* Cu2SSc2Te3 [C2]: HSE06 volume 23.5 Å³/atom
* Ge2NiSr [R-3m]: r²SCAN volume 20.2 Å³/atom
* PbSn [R-3m], uniaxial strain ∥ [1-100]: -1%: r²SCAN volume 38.6 Å³/atom
* C6Si4TaTi [P3m1]: PET-OMAD-S (machine-learned potential) volume 11.4 Å³/atom
* Y3Ni2Cu [P4/mmm]: GGA-PBEsol volume 19.0 Å³/atom
* B2Co2La [I4/mmm], pressurized to 3 GPa: CHGNet 0.3.0 (machine-learned potential) volume 12.7 Å³/atom
* C3SSe2Y6 [C2/m]: r²SCAN volume 19.8 Å³/atom
* wurtzite-derived N3PZn2, under biaxial strain of +1% in the (010) plane: SevenNet-0+D3(BJ) (machine-learned potential) volume 10.6 Å³/atom
* N2NbTi3 [Imm2]: r²SCAN volume 12.9 Å³/atom
* F6NiPt [R-3]: r²SCAN volume 11.9 Å³/atom [lab value: volume 12.00 Å³/atom (diffraction)]
* ILaN2Th [P21/m], pressurized to 1 GPa: HISS+SOC volume 25.4 Å³/atom
* Li3O4U [I4/mmm], uniaxial strain ∥ [100]: +3%: GGA-PBEsol volume 10.5 Å³/atom